- cubic PtTi (Pm3̄m, cubic), lattice parameters set to NiTi values: PBEsol (remark: without LO-TO splitting) highest-frequency Γ mode without LO–TO splitting 245 cm⁻¹
- ZrVH3 (Cmcm): MACE-MPA-0 (machine-learned potential) (remark: doubtful: it relaxed to a cell whose proportions differ from the given one's by over 8%; without LO-TO splitting) highest-frequency Γ mode without LO–TO splitting 1486 cm⁻¹
- trigonal CdZn₃S₃Se (P3m1, trigonal), (0001) biaxial strain, ε∥ = +4.5%, ε⊥ = 0: Stillinger-Weber (force field) (remark: without LO-TO splitting) highest-frequency Γ mode without LO–TO splitting 413 cm⁻¹
- B2 NiSi (Pm-3m): PET-OMat-S (machine-learned potential) (remark: without LO-TO splitting) highest-frequency Γ mode without LO–TO splitting 223 cm⁻¹; vs expt.: NiSi (Pnma): highest zone-centre phonon = 398 cm⁻¹ (film, Raman scattering at room temperature)
- WNi (P4/mmm), +1.6% biaxial strain in the (001) plane, other dimensions held: CHGNet 0.3.0 (machine-learned potential) (remark: without LO-TO splitting) highest-frequency Γ mode without LO–TO splitting 189 cm⁻¹
- β-moly disilicide, biaxial ε∥ = +3.6%, (0001) plane: PW91 (remark: without LO-TO splitting) highest-frequency Γ mode without LO–TO splitting 407 cm⁻¹; vs expt.: unstrained MoSi2 (I4/mmm): highest zone-centre phonon = 440 cm⁻¹ (Raman scattering)
- alpha-elemental bismuth: PET-MAD-S 1.6 (machine-learned potential) (remark: without LO-TO splitting) highest-frequency Γ mode without LO–TO splitting 109 cm⁻¹; vs expt.: highest zone-centre phonon = 2.9 THz (A7, A1g mode, pump-probe coherent phonon)
- rhombohedral SnSi₇C₈ (R3m, rhombohedral): PET-OMat-S+D3(BJ) (machine-learned potential) (remark: without LO-TO splitting) highest-frequency Γ mode without LO–TO splitting 934 cm⁻¹
- tetragonal Hf₂ZrTiS₈ (P4̄2m, tetragonal): MACE-MPA-0 (machine-learned potential) (remark: without LO-TO splitting) highest-frequency Γ mode without LO–TO splitting 331 cm⁻¹
- AlB2-type vanadium diboride: WC (remark: without LO-TO splitting) highest-frequency Γ mode without LO–TO splitting 932 cm⁻¹
- B2 AlNi (Pm3̄m, cubic): PBEsol (remark: without LO-TO splitting) highest-frequency Γ mode without LO–TO splitting 303 cm⁻¹
- monoclinic scandium orthotantalate (Pc, monoclinic): LDA (remark: without LO-TO splitting) highest-frequency Γ mode without LO–TO splitting 806 cm⁻¹
- L10 titanium monoaluminide, biaxial ε∥ = +1.2%, (100) plane: LDA (remark: without LO-TO splitting) highest-frequency Γ mode without LO–TO splitting 307 cm⁻¹
- orthorhombic WRuIrCo (Pmmm, orthorhombic), uniaxially strained by +0.75% along [100]: MACE-MPA-0 (machine-learned potential) (remark: without LO-TO splitting) highest-frequency Γ mode without LO–TO splitting 201 cm⁻¹
- BaCaTiSnO6 (I-4): rigid-ion Morse (force field) (remark: without LO-TO splitting) highest-frequency Γ mode without LO–TO splitting 847 cm⁻¹
- zincite (zinc monoxide), biaxial ε∥ = -3%, (0001) plane: Tersoff (force field) (remark: without LO-TO splitting) highest-frequency Γ mode without LO–TO splitting 661 cm⁻¹; vs expt.: unstrained ZnO (P63mc): highest zone-centre phonon = 551.7 cm⁻¹ (single crystal, 10 K, inelastic neutron scattering)
- tetragonal mercury monochloride (I4/mmm, tetragonal): LDA (remark: without LO-TO splitting) highest-frequency Γ mode without LO–TO splitting 271 cm⁻¹; vs expt.: highest zone-centre phonon = 270 cm⁻¹ (A1g symmetric Hg-Cl stretch, Raman)
- tetradymite-type Sb2SeTe2 (R-3m), -1.6% biaxial strain in the (0001) plane: PET-OMat-S+D3(BJ) (machine-learned potential) (remark: without LO-TO splitting) highest-frequency Γ mode without LO–TO splitting 188 cm⁻¹; vs expt.: unstrained Sb2SeTe2 (rhombohedral tetradymite-type, R-3m): highest zone-centre phonon = 168 cm⁻¹ (300 K, polarised micro-Raman)
- zinc-blende ZnS, biaxial ε∥ = -2%, (111) plane: PET-OMAD-S+D3(BJ) (machine-learned potential) (remark: without LO-TO splitting) highest-frequency Γ mode without LO–TO splitting 307 cm⁻¹; vs expt.: unstrained ZnS (F-43m): highest zone-centre phonon = 277 cm⁻¹ (Raman scattering at room temperature)
- tetragonal HfTi₃NbN₅ (I4mm, tetragonal): PET-OMat-S (machine-learned potential) (remark: without LO-TO splitting) highest-frequency Γ mode without LO–TO splitting 602 cm⁻¹
- calcite-type manganous carbonate: PBE (remark: without LO-TO splitting) highest-frequency Γ mode without LO–TO splitting 1366 cm⁻¹; vs expt.: highest zone-centre phonon = 1414 cm⁻¹ (single crystal, Raman)
- rhombohedral Hf₂Zr₂NbN₅ (R3̄m, rhombohedral): PET-OMat-S (machine-learned potential) (remark: without LO-TO splitting) highest-frequency Γ mode without LO–TO splitting 531 cm⁻¹
- fluorite-type LuH2 (Fm-3m), +1.5% biaxial strain in the (110) plane, other dimensions held: r²SCAN (remark: without LO-TO splitting) highest-frequency Γ mode without LO–TO splitting 1190 cm⁻¹; vs expt.: unstrained LuH2 (Fm-3m): highest zone-centre phonon = 1200 cm⁻¹ (powder, Raman spectroscopy)
- greenockite (cadmium monosulfide): r2SCAN+D4 (remark: without LO-TO splitting) highest-frequency Γ mode without LO–TO splitting 300 cm⁻¹; vs expt.: CdS (F-43m): highest zone-centre phonon = 246 cm⁻¹ (film, 4.1 nm, 100 K, in situ resonant Raman)
- rhombohedral zinc metasilicate (R32, rhombohedral): PBEsol (remark: without LO-TO splitting) highest-frequency Γ mode without LO–TO splitting 795 cm⁻¹
- orthorhombic aluminium thiophosphate (I222, orthorhombic), biaxial ε∥ = +1.6%, (001) plane: MACE-MPA-0+D3(BJ) (machine-learned potential) (remark: doubtful: it relaxed to a cell whose proportions differ from the given one's by over 8%; without LO-TO splitting) highest-frequency Γ mode without LO–TO splitting 565 cm⁻¹
- chalcopyrite zinc tin diphosphide (I4̄2d, tetragonal): MACE-MPA-0 (machine-learned potential) (remark: without LO-TO splitting) highest-frequency Γ mode without LO–TO splitting 324 cm⁻¹
- InAl2N3 (P3m1): PBEsol (remark: without LO-TO splitting) highest-frequency Γ mode without LO–TO splitting 779 cm⁻¹
- B1 lithium fluoride: PBEsol (remark: without LO-TO splitting) highest-frequency Γ mode without LO–TO splitting 306 cm⁻¹; vs expt.: highest zone-centre phonon = 305.2 cm⁻¹
- LiCdPtSn (F-43m): PET-MAD-S 1.6 (machine-learned potential) (remark: without LO-TO splitting) highest-frequency Γ mode without LO–TO splitting 305 cm⁻¹
- rhombohedral InAlO₃ (R3, rhombohedral): MACE-MPA-0 (machine-learned potential) (remark: without LO-TO splitting) highest-frequency Γ mode without LO–TO splitting 623 cm⁻¹
- SiSn (Pmma), +0.75% biaxial strain in the (001) plane: PET-MAD-S 1.6 (machine-learned potential) (remark: without LO-TO splitting) highest-frequency Γ mode without LO–TO splitting 420 cm⁻¹